1. ordered Mg0.5Cd0.5Cl2 [C2/m], nanosheet, 3-layer slab: LDA electron affinity 4.45 eV
2. Ga2AlSb3 [P3m1], (11-20) facet, film 4.3 angstroms in thickness: PBE electron affinity 3.74 eV
3. HfSnO4 [P21/c], (010) facet, film 9.6 angstroms in thickness: r2SCAN electron affinity 5.13 eV
4. ordered In0.5Ga0.5Se, neutral In-on-Ga antisite defect in a sheet, 48 atoms per supercell: PBEsol (remark: doubtful) electron affinity 3.65 eV
5. Mg2SnO4 (magnesium orthostannate) [Pbam], (010) facet, film 9.8 angstroms in thickness: PBE0@PBE electron affinity 2.92 eV
6. rock-salt NaCl [Fm-3m], (110) facet, film 21.8 angstroms in thickness: HSEsol electron affinity 1.57 eV [experiment: NaCl (Fm-3m): electron affinity 0.5 eV]
7. SrCl2 (strontium dichloride) [Pnnm], (100) facet, film 16.5 angstroms in thickness: HSE06@PBE electron affinity 2.15 eV
8. elemental silicon-XII, (11-20) facet, H-terminated 16.5 Å slab: HSE06 electron affinity 3.86 eV
9. In2NAs [P3m1], (11-20) surface, 7.7 Å film: revPBE electron affinity 4.20 eV
10. beta-indium(II) selenide, nanosheet, 3-layer slab: r2SCAN+D3(BJ) electron affinity 4.49 eV [experiment: InSe (layered, R3m): electron affinity 4.45 eV (few layers)]
11. InTe, sheet: RPBE electron affinity 3.39 eV
12. Mg2ZnO3 [C2/m], (010) facet, film 9.1 angstroms in thickness: HSE06@PBE electron affinity 3.41 eV
13. GaS (gallium monosulfide) [R-3m], nanosheet, 3-layer slab: HSE06@PBE electron affinity 3.56 eV
14. CdGeO3 (cadmium metagermanate) [R-3c], (11-20) facet, film 10.6 angstroms in thickness: rev-vdW-DF2 (remark: doubtful: the cells may differ in a second way, such as a distortion that only some of them made, so their differences needn't come from the stated change) electron affinity 5.35 eV
15. Al6TeSe3S2, nanosheet: PBE (remark: doubtful) electron affinity 3.82 eV
16. YScAlN3 [P3m1], (11-20) facet, film 4.8 angstroms in thickness: PBE electron affinity 2.50 eV
17. titanium(IV) oxide(B) [C2/m], (100) facet, film 5.8 angstroms in thickness: HSE06 electron affinity 3.95 eV [experiment: TiO2 (rutile, P42/mnm): electron affinity 4 eV]
18. Na2CoGaO4 [C2/m], (010) facet, film 5.9 angstroms in thickness: r2SCAN+rVV10 electron affinity 3.26 eV
19. rock-salt lutetium(III) nitride, (001) facet, film 9.4 angstroms in thickness: PBEsol electron affinity 3.18 eV
20. ordered Hf0.5Zr0.5O2 [Pc], (010) facet, film 5.2 angstroms in thickness: PBEsol (remark: doubtful: the cells may differ in a second way, such as a distortion that only some of them made, so their differences needn't come from the stated change) electron affinity 3.39 eV
21. ordered InSe0.5S0.5 [P3m1], nanosheet, 1L nanosheet: HSE06@PBE (remark: doubtful) electron affinity 4.33 eV
22. TlSe (thallium monoselenide) [I4/mcm], (101) facet, film 7.8 angstroms in thickness: LDA (remark: doubtful: the cells may differ in a second way, such as a distortion that only some of them made, so their differences needn't come from the stated change) electron affinity 4.50 eV
23. ordered In0.6Ga0.4As [Cm], (11-20) facet, film 6.3 angstroms in thickness: PBEsol electron affinity 4.65 eV
24. CdI2-type hafnium(IV) sulfide, nanosheet, 2-layer slab: LDA electron affinity 5.40 eV